Simulation summary

r2SCAN gives As3AlN3Sb (Cm) an E_f of 0.26 eV atom⁻¹.

PET-OMAD-S (machine-learned potential) predicts that Sc3CdGa2 (P4/mmm) has an E_f of -0.55 eV atom⁻¹.

r2SCAN predicts that HfPdSn (Cmcm) has an E_f of -0.58 eV atom⁻¹.

r2SCAN gives RuPdNi2Ge2 (P4mm) an E_f of -0.28 eV atom⁻¹.

PBEsol gives YCu2GeP (I4mm) an E_f of -0.62 eV atom⁻¹.

PET-OMat-S (machine-learned potential) gives Ba2PI (P-3m1) an E_f of -1.47 eV atom⁻¹.

r2SCAN gives strontium aluminum tantalate (Sr2AlTaO6) (R-3) an E_f of -3.37 eV atom⁻¹.

LDA predicts that Ti2SiC (R3m) (remark: doubtful: it includes the strain energy of another functional's geometry) has an E_f of -0.84 eV atom⁻¹.

r2SCAN+rVV10 gives CaCdZn3Se5 (Imm2) an E_f of -0.99 eV atom⁻¹.

PBEsol gives YRh2Zn3 (P6/mmm) an E_f of -0.53 eV atom⁻¹.

PET-OMat-S (machine-learned potential) gives Ba3SrBr4I4 (I4mm) an E_f of -2.12 eV atom⁻¹.

PBEsol+D3 predicts that aluminum antimonide (AlSb) has an E_f of -0.11 eV atom⁻¹. Experimentally, it has a formation enthalpy of -50.4 kJ/mol, or -0.261 eV per atom.

r2SCAN gives YInF6 (Fm-3m) an E_f of -3.61 eV atom⁻¹.

MS2 predicts that Ti2NbAl3 (Cmmm) (remark: doubtful: it includes the strain energy of another functional's geometry) has an E_f of -0.41 eV atom⁻¹.

r2SCAN predicts that HgPb3S2Se2 (Pmm2) has an E_f of -0.50 eV atom⁻¹.

WC predicts that SrPd2Au (R-3m) (remark: doubtful: it includes the strain energy of another functional's geometry) has an E_f of -0.47 eV atom⁻¹.